A neutral interstitial B atom (Bᵢ) in yuanjiangite (AuSn) (32-atom cell, Au-rich) was studied in DFT (PBE), where its defect formation energy equals 2.66 eV.

Ce3ZrO8 (space group Pm-3m) was studied in r2SCAN meta-GGA (remark: doubtful: it includes the strain energy of another functional's geometry), where its energy relative to the composition-weighted average of CeO₂ and ZrO₂ in their Fm3̄m forms equals 33.34 meV atom⁻¹.

Within DFT (PBEsol), a (112̄0) slab of Br₃CsV (space group No. 194) (14.9 Å film) (remark: not the ground state) is found to have a net magnetization of 0.59 μB/atom.

A two-dimensional crystal of antimony selenide (space group No. 62) (2 layers) was studied in DFT-LDA, where its electron affinity (EA) equals 4.49 eV. Experiment gives Sb2Se3 (Pnma) an electron affinity of 4.15 eV.

A (100) slab of theta-alumina (space group No. 12) (17.4 Å film) was studied in DFT (PBE), where its surface energy σ equals 0.62 J/m2. As measured, Al2O3 (phase not stated) has a mean surface energy of 0.905 J/m² (polycrystal).

ScAlO3 (space group R3c) was studied in MACE-MPA-0 (machine-learned potential), where its shear modulus (VRH average) equals 102.8 GPa, its modulus of elasticity (Hill average) equals 259.0 GPa, its elastic stiffness c11 equals 367.7 GPa, its elastic stiffness c12 equals 159.9 GPa, its elastic stiffness c13 equals 91.52 GPa and its elastic stiffness c33 equals 249.1 GPa. As measured, ScAlO3 (perovskite, Pnma) has a shear modulus of 140 GPa (isotropic aggregate value).

Within DFT (PBE), a Sc atom occupying a Hf lattice site (Sc(Hf)) in a sheet of HfTaTe₄ (25% Sc) is found to have a vertical distance between the top and bottom atoms of 3.637 Å, an average distance from the impurity site to the 6 nearest atoms of 2.881 Å and a ΔA_atom/A_atom of 0.302 %.

Within DFT (PBEsol), silicon is found to have a shear modulus (VRH average) of 61.23 GPa, a modulus of elasticity (Hill average) of 150.8 GPa, an elastic stiffness c11 of 156.2 GPa, an elastic stiffness c12 of 62.36 GPa, an elastic stiffness c44 of 73.17 GPa and a νH of 0.232. Measurements on it find a shear modulus of 68.9 GPa, a Young's modulus of 161 GPa (polycrystal, polysilicon), a C11 of 166 GPa (diamond, single crystal, pure), a C12 of 65.23 GPa (diamond cubic, single crystal), a C44 of 79.62 GPa (single crystal, 300 K) and a Poisson's ratio of 0.22 (diamond, single crystal).

Within revPBE+D3(BJ), Ga3Te2Se (space group C2/m) (remark: doubtful: it includes the strain energy of another functional's geometry) is found to have a formation energy of -0.36 eV/atom.

ordered Al₀.₄In₀.₂Ga₀.₄P₀.₆As₀.₄ (space group No. 8) was studied in DFT (PBE), where its electron effective mass m* equals 0.09 mₑ.

Within MACE-MPA-0 (machine-learned potential), a two-dimensional crystal of MoReS₄Se₄W₂ is found to have an E_mix (reference: W₂MoReS₈ and W₂MoReSe₈ sheets of the same type) of 15.77 meV atom⁻¹.

clinopyroxene CaCoO₆Si₂ was studied in DFT (PBEsol), where its maximum local spin moment equals 2.604 μB. Experiment gives CaCoO6Si2 (C2/c) an ordered moment of 3.3 μB (for Co, give or take 0.15, by neutron diffraction, on a powder).

chalcopyrite lithium indium diselenide was studied in RPBE, where its mean atomic volume equals 28.2 Å^3/atom.

Within r2SCAN+rVV10, Cs3KAg2SbBi (space group Pm) (remark: doubtful: it includes the strain energy of another functional's geometry) is found to have an energy relative to the composition-weighted average of K₄Ag₂SbBi and Cs₄Ag₂SbBi in their Amm2 forms of 8.558 meV atom⁻¹.

Within DFT (PBEsol), AlGeY (space group No. 63) is found to have an average DOS within approximately ±0.2 eV of the Fermi level of 0.263 states/eV per atom.

Within MACE-MPA-0 (machine-learned potential), ErNiRuSi₂ (space group No. 119) is found to have an elastic stiffness c44 of 72.07 GPa.

BaSrSbVO6 (space group F-43m) was studied in DFT (PBEsol) (remark: doubtful), where its average DOS within approximately ±0.4 eV of the Fermi level equals 0.391 states/eV per atom and its DOS spin polarization near EF equals 96.77 %.

Within DFT (PBE), a (100) slab of In₃PSb₂ (space group No. 119) (6.8 Å film) is found to have a surface energy σ of 0.42 J/m2.

Within DFT (PBEsol), a neutral S antisite on the Se site (S(Se)) in ordered CdS₀.₅Se₀.₅ (space group No. 160) (28-atom cell) is found to have a mean radial shift ⟨Δr⟩ of the defect's first neighbours (negative if inward) of -0.087 Å and a maximum host-atom displacement of 0.091 Å.

A two-dimensional crystal of alpha-germanium selenide (space group No. 62) (2 layers) was studied in DFT (PBEsol), where its computed energy band gap equals 0.97 eV. Experiment gives GeSe (Pnma) a band gap of 1.26 eV (nanostructure, 4 layers, diffuse reflectance).

half-Heusler LiMgP was studied in DFT (PBEsol), where its static dielectric constant ε0 equals 11.5.

Within HSE06 hybrid DFT, a sheet of 2H-SnS2 (space group P-3m1) (3 layers) is found to have a computed Eg (direct) of 2.595 eV. Experimentally, bulk SnS2 (CdI2 type (C6), P-3m1) has a smallest direct gap of 2.88 eV (direct transition, optical absorption).

Within r2SCAN meta-GGA, a W atom occupying a Mo lattice site (W(Mo)) in MoN₂Nb (space group No. 187) (1 in 9) is found to have an average DOS within approximately ±0.4 eV of the Fermi level of 0.554 states/eV per atom.

A (001) slab of rock-salt lanthanum monoselenide (12.2 Å film) was studied in PBE+SOC, where its E_vac − EF equals 2.46 eV.

ordered Hf₀.₂Ti₀.₈N (space group No. 166) was studied in PET-OMAD-S (machine-learned potential), where its shear modulus (VRH average) equals 158.4 GPa, its modulus of elasticity (Hill average) equals 395.8 GPa, its elastic stiffness c11 equals 456.3 GPa, its elastic stiffness c12 equals 133.9 GPa, its elastic stiffness c13 equals 190.1 GPa and its elastic stiffness c33 equals 426.8 GPa. When Hf0.2Ti0.8N (alloy, Fm-3m) is measured, the Young's modulus is 447 GPa (film, Berkovich nanoindentation).

ordered Cd₀.₅Hg₀.₅GaAlTe₄ (space group No. 5) was studied in DFT (PBEsol), where its ρ equals 5.746 g/cc, its mean nearest-neighbour (NN) spacing equals 2.659 Å, its a-axis length equals 8.630 Å, its cell parameter along the b axis equals 11.84 Å, its c-axis lattice parameter equals 8.641 Å and its β (conventional cell) equals 90.02 degrees.

Within MACE-MPA-0 (machine-learned potential), GdLaPd2Sb4 (space group P4mm) is found to have a mean atomic volume of 25.2 Å^3/atom.

Within DFT (PBEsol), Au substituting for Pt (5-fold site) in MoPt2Si3 (space group Pmc21) (1 in 8) is found to have an average DOS within approximately ±0.4 eV of the Fermi level of 0.244 states/eV per atom.

FeAsS (space group P21/c) was studied in PET-OMat-S (machine-learned potential), where its mean atomic volume equals 14.5 Å^3/atom. When it is measured, the volume is 14.62 Å³/atom (diffraction).

Within PBE+D3(BJ), a two-dimensional crystal of S₄VW (space group No. 12) (2 layers) is found to have a cleaving energy of 0.62 J/m2.

Within DFT-LDA, a neutral Ge antisite on the Si site (Ge(Si)) (6-fold site) in ordered Ge₁.₅Si₁.₅N₄ (space group No. 166) (28-atom cell) is found to have a computed maximum bandgap in the neighbourhood of the Fermi energy of 1.671 eV and a computed E_LUMO − E_HOMO of 1.671 eV.

La substituting for Ca in CaMg2 (space group P63/mmc) (1 in 12) was studied in DFT (PBEsol), where its a-axis length equals 6.197 Å, its c-axis lattice parameter equals 9.963 Å, its average distance from the impurity site to the 16 nearest atoms equals 3.641 Å and its volumetric strain based on volume per atom equals -0.027 %.